DFT results

When Cs2Cm2O5 (P-1, #2) is calculated with r2SCAN, the theoretical band gap is 0.0 eV.

We ran r2SCAN on CuWO3 (P-62m) and found that its theoretical band gap is 0.0 eV.

We ran r2SCAN on Al2CoGa (Cm, #8) (spin polarisation off) and found that its theoretical band gap is 0.0 eV.

We ran r2SCAN on MgN2W (R3m, #160) and found that its theoretical band gap is 1.1 eV.

When Cd3RhO6 (R-3) is calculated with HSE06, the theoretical band gap is 0.3 eV.

We ran HSE06 on Al2GaIn3S15Zn6 (P31m, #157) and found that its theoretical band gap is 2.3 eV.

We ran r2SCAN on Co4Ge5 (Pnma, #62) and found that its theoretical band gap is 0.0 eV.

We ran r2SCAN on CrCuS2 (R3m, #160) and found that its theoretical band gap is 0.8 eV. Experiment gives CrCuS2 (R3m) a band gap of 0.83 eV (nanostructure, UV-vis-NIR absorption).

We ran r2SCAN on K2BaGd2O5 (R3m) and found that its theoretical band gap is 3.4 eV.

When Br2Ge (Fd-3m, #227) is calculated with HSE06, the theoretical band gap is 3.3 eV.

When TiO(CO3) (P21/c) is calculated with r2SCAN+rVV10, the theoretical band gap is 2.4 eV.

We ran HSE06 on CaMn3O4 (Pmn2_1, #31) and found that its theoretical band gap is 2.2 eV.